Zn<sub>2</sub>SnSiO<sub>6</sub> [R3, No. 146] was studied in PBE, where its heat of formation equals -1.8 eV atom⁻¹.

LiScAuSn [F-43m] was studied in LDA, where its DOS within ~0.2 eV of E<sub>F</sub> equals 0.538 states/eV per atom and its average Fermi velocity equals 4.042 10⁵ m/s.

TiCo [Pm-3m, No. 221] was studied in PBEsol (remark: not the ground state), where its elastic modulus C<sub>44</sub> equals 64.73 GPa and its maximum spin magnetic moment on a single atom equals 0.750 μ_B. In the lab, it shows a C44 of 68 GPa (rectangular parallelepiped resonance).

Mg<sub>6</sub>SnO<sub>7</sub> [R-3m, No. 166] was studied in MACE-MPA-0 (machine-learned potential) (remark: without LO-TO splitting), where its top zone-centre optical mode equals 602 cm-1.